Simulation summary

Within PBE0@PBE, KLiTa2O6 [C2, No. 5] (biaxially strained by +2% in the (010) plane, cell otherwise fixed) is found to have a theoretical Eg of 6.8 eV. Within GW (G0W0 from PBE), orthorhombic perovskite BaTiO3 ((001)-plane biaxial strain: -1.6%) is found to have a theoretical Eg of 3.6 eV. Experiment gives unstrained BaTiO3 (perovskite, P4mm) a band gap of 3.3 eV (approximate). Within PBE+D3(BJ), ZnSn3O4 [I4mm] (-1% uniaxial strain along [001]) is found to have a volume of 17 Å³/atom. Within GGA-PBE, Pt3Cd [Pm-3m] (on the lattice of Pt3Zn) is found to have an electronic DOS in a window of about ±0.2 eV centered on the Fermi energy of 0.929 states/eV per atom. ordered Hf0.25Zr0.75Se2 [P-42m, No. 111] was studied in GGA-PBE, where its volume equals 24 Å³/atom. Ca4GdGe2Si [I4/mcm, No. 140] was studied in PBE+U, where its volume equals 27 Å³/atom. Within TPSS, CsCdF2I [Pmmm, No. 47] (remark: doubtful: it includes the strain energy of another functional's geometry) is found to have an E_f of -1.9 eV atom⁻¹. 10H-SiC [P3m1] was studied in Vashishta (force field), where its volume equals 10 Å³/atom. In experiments on it, the volume is 10.34 Å³/atom (diffraction).